DFT results

According to hybrid DFT (HSE06), CuKCl₂ (No. 166) (+2% biaxial strain in the (0001) plane, other dimensions held) has a calculated band gap of 4.73 eV.
At the CHGNet 0.3.0 (machine-learned potential) level, InAgPdCo (No. 47) (+3% shear strain between [001] and [010]) (remark: doubtful: it relaxed to a cell whose proportions differ from the given one's by over 8%) shows a lowest optical phonon at the zone centre (negative if imaginary) of 90.82 cm⁻¹.
According to DFT (r2SCAN), ScInSSe (R3m) has a hole mass (harmonic mean over directions) of 0.312 m_e.
At the EV93 level, PdYAs (No. 216) (remark: doubtful) shows an electron effective mass of 0.11 m_e.
At the DFT-PBEsol level, perovskite ZnKF₃ (No. 221) (+1.5% biaxial strain in the (001) plane) shows an energy relative to the unstrained cell of 2.031 meV/atom and a mean in-plane stress, positive in tension of 2.074 GPa.
At the DFT-PBEsol level, InCsS₂ (No. 140) shows an elastic Debye temperature of 184.3 K.
According to mBEEF, NaCuC2 (P4/mmm) (+1% uniaxial strain along [100]) has an energy relative to the unstrained cell of 0.245 meV/atom and a uniaxial stress, positive in tension of 0.568 GPa.
According to MACE-MPA-0 (machine-learned potential), AlGa₃P₃N (No. 6) has a formation energy of -0.43 eV/atom.
According to PBEsol+SOC, Zn₂AgZr (No. 225) has a volume of 16.2 Å³/atom.
According to MACE-MPA-0 (machine-learned potential), SrH₄O₂BrCl (No. 8) (remark: doubtful: it relaxed to a cell whose proportions differ from the given one's by over 8%; without LO-TO splitting) has a highest zone-center phonon of 3481 cm-1.
According to DFT (r2SCAN), ZrSi2-type HfSi₂ has a density of 8.025 g/cm³, a mean distance to the nearest neighbour of 2.554 Å, a lattice constant a of 3.656 Å, a lattice constant b of 14.59 Å, a lattice constant c of 3.642 Å and a mean distance from the Hf site to its 10 nearest neighbours of 2.781 Å. When it is measured, the density is 8030 kg/m³ (C49) and a = 3.677, b = 14.55, c = 3.649 Å (X-ray diffraction, on the paper's own axes).
According to hybrid DFT (HSE06), Ba2BiSbO6 (R-3) has a calculated band gap of 2.92 eV.